First-principles data

r2SCAN run on Ta4Ni2C in Fd-3m finished: net magnetic moment μ = 0.00 μB per atom
r2SCAN run on Y2O3 in R-3c finished: net magnetic moment μ = 0.00 μB per atom
r2SCAN+rVV10 run on ThRu3B2 in P6/mmm finished: net magnetic moment μ = 0.00 μB per atom
r2SCAN run on NpAu2Si2 in I4/mmm finished: net magnetic moment μ = 0.00 μB per atom
r2SCAN+rVV10 run on Ba3P2H2 in P3m1 finished: net magnetic moment μ = 0.00 μB per atom
PBE run on CrBe in P4/mmm finished: net magnetic moment μ = 0.00 μB per atom
r2SCAN run on UAl2Si2 in P-3m1 finished: net magnetic moment μ = 0.58 μB per atom
r2SCAN+rVV10 run on SrNi2Ge2 in I4/mmm finished: net magnetic moment μ = 0.00 μB per atom
r2SCAN run on CoRhGe in Pnma finished: net magnetic moment μ = 0.50 μB per atom
r2SCAN+rVV10 run on Zr2WTc in Fm-3m finished: net magnetic moment μ = 0.00 μB per atom
BEEF-vdW run on NiBe4Al in F-43m finished: net magnetic moment μ = 0.00 μB per atom
r2SCAN+rVV10 run on Cs4PdPtC4 in P-3m1 finished: net magnetic moment μ = 0.00 μB per atom
r2SCAN run on CdHfO3 in R3c finished: net magnetic moment μ = 0.00 μB per atom
r2SCAN run on MgCuAu4Zn4 in R-3m finished: net magnetic moment μ = 0.00 μB per atom
r2SCAN+rVV10 run on Y2Ni2I in R-3m finished: net magnetic moment μ = 0.00 μB per atom
LDA run on Sr3Y2Pd5 in P4/mmm finished: net magnetic moment μ = 0.00 μB per atom
PBE run on Au3PS4 in Pmn21 finished: net magnetic moment μ = 0.00 μB per atom
r2SCAN+rVV10 run on Cs2ThI6 in P-3m1 finished: net magnetic moment μ = 0.00 μB per atom
r2SCAN run on delafossite CuScO2 in R-3m finished: net magnetic moment μ = 0.00 μB per atom
r2SCAN+rVV10 run on Y2RuIn in P4/mmm finished: net magnetic moment μ = 0.00 μB per atom
r2SCAN run on Pd8Sn2As in P4/mmm finished: net magnetic moment μ = 0.00 μB per atom
r2SCAN+U run on Bi2MnO6 in P-31c finished: net magnetic moment μ = 0.00 μB per atom
r2SCAN run on Bi7CdO6Cl11 in P-1 finished: net magnetic moment μ = 0.00 μB per atom
r2SCAN run on CeCo2As2 in I4/mmm (remark: the magnetic order is undecided) finished: net magnetic moment μ = 0.29 μB per atom [experiment: saturation moment per atom 0.2 μB (single crystal, 2 K, magnetization against field)]